Computed values

Ti4Co5Ag (space group P4/mmm), (110) surface, 4.2 Å film by BEEF-vdW (remark: doubtful: it includes the strain energy of another functional's geometry) -> surface energy 1.80 J m-2
In3AsS3 (010) (space group #8), 6.1 Å thick layer by DFT-r2SCAN -> electron affinity 4.40 eV
HMnNiO3 (space group #36) by DFT-HSE06 -> cell parameter a 2.856 angstrom, lattice constant b 14.59 angstrom, cell parameter along the c axis 5.285 angstrom
PdRh4Ti5 (101) (space group #123), 11.5 Å thick layer by DFT-r2SCAN -> WF 3.83 eV
CaLa3Pt2 (space group Pmc21), (110) surface, 8.6 Å film by DFT-HSE06 -> theoretical energy gap 0.00 eV
Al2BaSi2 (101) (space group #139), 8.0 Å thick layer by SOGGA -> DOS within ~0.2 eV of E_F 0.301 states/eV per atom
NaCl-type plutonium antimonide by DFT-r2SCAN -> atomic volume 31.3 Å3/atom; vs experimental value: volume = 30.39 Å³/atom (diffraction)
ScY2La3Te6 (space group #12), neutral Te vacancy (V_Te) (next to 3 La, 1 Sc and 2 Y), 36-atom cell, chemical potentials of the pure elements by DFT-r2SCAN -> formation energy E_f 4.07 eV
Al4Cu2Ni3Pt (11-20) (space group #156), 8.0 Å thick layer by DFT-r2SCAN -> surface energy 1.65 J m-2
pyrite-type palladium dinitride by DFT-r2SCAN -> formation energy per atom 0.43 eV atom⁻¹
La4PS3 (space group #139) by HSE12s -> DOS within ~0.4 eV of E_F 0.373 states/eV per atom
ZnRhMg, (001)-oriented film, about 14 Å thick, orientation given in the ordered crystal's axes, with silver in place of the outermost magnesium by rev-vdW-DF2 -> WF 5.16 eV
NiPt2HfSi4 (space group #6), Pd atom occupying a Pt lattice site (Pd_Pt) (9-fold site), 1 out of 8 by DFT-r2SCAN -> substitutional energy 0.41 eV
InZnPt (110) (space group #216), 4.3 Å thick layer by DFT-r2SCAN -> WF 4.48 eV
LaBaNO (100) (space group #29), 7.4 Å thick layer by DFT-r2SCAN -> valence band maximum below the vacuum level 2.02 eV
AuCu4Sn (space group F-43m), neutral Sn vacancy, 24-atom cell by DFT-HSE06 -> DOS within ~0.4 eV of E_F 0.286 states/eV per atom